Computed values

PET-OMat-S (machine-learned potential) run on cubic CsAgMoS4 in F-43m, cubic (remark: without LO-TO splitting) finished: ω_max(Γ) = 483 cm^-1
DFT (PBEsol) run on orthorhombic TaW2 in Fmmm, orthorhombic (remark: without LO-TO splitting) finished: ω_max(Γ) = 196 cm^-1
PET-OMat-S (machine-learned potential) run on trigonal GaAlPSb in P3m1, trigonal (remark: without LO-TO splitting) finished: ω_max(Γ) = 365 cm^-1
PET-OMat-S (machine-learned potential) run on rhombohedral Zn5S4Se in R3m, rhombohedral (remark: without LO-TO splitting) finished: ω_max(Γ) = 325 cm^-1
DFT (PBEsol) run on tetragonal Ru2NiSi6 in I4/mmm, tetragonal (remark: without LO-TO splitting) finished: ω_max(Γ) = 387 cm^-1
MACE-MPA-0+D3(BJ) (machine-learned potential) run on tetragonal HfGeO4 in P-421m, tetragonal (remark: without LO-TO splitting) finished: ω_max(Γ) = 801 cm^-1
r2SCAN meta-GGA run on cubic InSb in Pa-3, cubic (remark: without LO-TO splitting) finished: ω_max(Γ) = 168 cm^-1; vs experiment: InSb (zincblende, F-43m): highest zone-centre phonon = 179.6 cm⁻¹ (300 K, polarized micro-Raman)
PET-MAD-S 1.6 (machine-learned potential) run on tetragonal YH2F in P4/mmm, tetragonal (remark: without LO-TO splitting) finished: ω_max(Γ) = 1383 cm^-1